First-principles data

LiGeTaO5 (C2/c) was studied in GGA-PBE, where its D_calc equals 5.47 g/cc, its energy above the convex hull of competing phases equals -22 meV atom⁻¹ and its E_coh equals 5.95 eV per atom.

Within r2SCAN+D4, ullmannite-type BiIrSe is found to have an average volume per atom of 21.1 Å3/atom.

ScUO4 (C2/c) was studied in r²SCAN, where its net magnetization equals 0.17 μB per atom.

NbIn8S (P-3m1) was studied in r²SCAN, where its average volume per atom equals 24.8 Å3/atom.

Within r2SCAN+D4, AuAsTe (Pca21) is found to have an average volume per atom of 26.2 Å3/atom.

Within r²SCAN, Cs2SeF6 (Fm-3m) is found to have a net magnetization of 0.00 μB per atom.

Within r2SCAN+U, NiVF4 (I-4m2) is found to have a formation energy from the elements of -2.57 eV per atom.

Within PBEsol+DMFT at 600 K with a fixed double counting, paramagnetic, tetragonal Fe3B (I-4) (double counting: fixed, kelvin: 600) is found to have a paramagnetic DMFT band gap of 0.0 eV, an effective mass enhancement from dynamical mean-field theory of 2.5, a γ_DMFT per f.u. of 47.1 mJ/(mol K²), a DMFT local moment m_loc on long timescales of 1.2 Bohr magnetons and a DMFT instantaneous local magnetic moment of 2.13 Bohr magnetons.

Within r²SCAN, KRhO3 (Pm-3m) is found to have a D_calc of 5.26 g/cc, an E_coh of 3.93 eV per atom and an electronic density of states at the Fermi level N(E_F) of 0.28 per eV per atom.

Within r²SCAN, ScAuGa (P-62m) is found to have a modulus of elasticity in shear of 61 GPa and a modulus of elasticity in tension of 155 GPa.

Within r2SCAN+U, Cs2LaCl6 (Fm-3m) is found to have a D_calc of 3.30 g/cc, an energy above the convex hull of competing phases of 178 meV atom⁻¹ and an electronic density of states at the Fermi level N(E_F) of 1.36 per eV per atom.

ZrO2 (Pca21) was studied in r²SCAN (remark: without LO-TO splitting), where its top zone-centre optical mode equals 724 cm-1. In experiments on ZrO2 (monoclinic, P21/c), the highest zone-centre phonon is 753 cm⁻¹ (powder, Raman spectroscopy).

FeCl2 (P2_1/c) was studied in r2SCAN+rVV10, where its average volume per atom equals 21.1 Å3/atom. In the lab, FeCl2 (R-3m) shows a volume of 21.91 Å³/atom (diffraction).

Within r2SCAN+rVV10, ScPaF8 (Pm-3m) is found to have a formation energy from the elements of -4.07 eV per atom.

AgCoF3 (R-3) was studied in r2SCAN+U (remark: the magnetic order is undecided), where its maximum atomic magnetic moment μ_max equals 2.63 Bohr magnetons, its μ_0M equals 0.50 T and its energy of the lowest non-ferromagnetic order relative to the ferromagnetic state equals 0.0 meV per magnetic atom.

Within r²SCAN, Li2AuF6 (P42/mnm) is found to have a calculated direct band gap of 0.95 eV.

Ti2FeCoSb2 (P-4m2) was studied in GGA-PBE, where its maximum atomic magnetic moment μ_max equals 1.05 Bohr magnetons, its μ_0M equals 0.10 T, its magnitude of the spin polarization at the Fermi level equals 72 % and its energy of the lowest non-ferromagnetic order relative to the ferromagnetic state equals 6 meV per magnetic atom.

UBeSi (P6_3/mmc) was studied in r²SCAN, where its average volume per atom equals 17.5 Å3/atom.

YScS3 (Pnma) was studied in r2SCAN+rVV10, where its average volume per atom equals 21.2 Å3/atom.

MgHf2Al3 (P63/mmc) was studied in GGA-PBE, where its net magnetization equals 0.00 μB per atom.

Within r2SCAN0, ordered Na0.5Li0.5Cl (P4/nmm) is found to have a calculated band gap E_g of 7.34 eV.

Within r2SCAN+rVV10, LuInS3 (P6_3mc) is found to have a net magnetization of 0.00 μB per atom.

Within r²SCAN, Li2MgO2 (P2_1/c) is found to have a formation energy from the elements of -2.25 eV per atom.

Within HSE, MoHg2P2S2 (P3m1) is found to have a calculated band gap E_g of 0.31 eV.

Sb2Se2S (Pnma) was studied in HSEsol, where its average volume per atom equals 26.7 Å3/atom.

Within r2SCAN+rVV10, Cs3NbO4 (Imm2) is found to have a calculated band gap E_g of 4.08 eV.

Within r2SCAN+U, NaNdVO4 (P-42_1m) (remark: 4f levels left out) is found to have a calculated band gap E_g of 1.30 eV.

Within r²SCAN, CuVF6 (P-1) is found to have a D_calc of 3.91 g/cc, an energy above the convex hull of competing phases of -28 meV atom⁻¹ and an E_coh of 4.39 eV per atom.

Within r2SCAN+rVV10, RbHfO2F (Pmma) is found to have an average volume per atom of 14.6 Å3/atom.

CeBC3 (Amm2) was studied in GGA-PBE, where its D_calc equals 5.82 g/cc, its energy above the convex hull of competing phases equals 71 meV atom⁻¹, its E_coh equals 7.05 eV per atom and its electronic density of states at the Fermi level N(E_F) equals 0.85 per eV per atom.

Ca2MnCoSi2 (P4/nmm) was studied in r²SCAN, where its maximum atomic magnetic moment μ_max equals 3.70 Bohr magnetons, its μ_0M equals 0.00 T, its magnitude of the spin polarization at the Fermi level equals 0.0 % and its energy of the lowest non-ferromagnetic order relative to the ferromagnetic state equals -147 meV per magnetic atom.

Within r²SCAN, BaCaThO4 (Cmc21) is found to have an average volume per atom of 17.1 Å3/atom.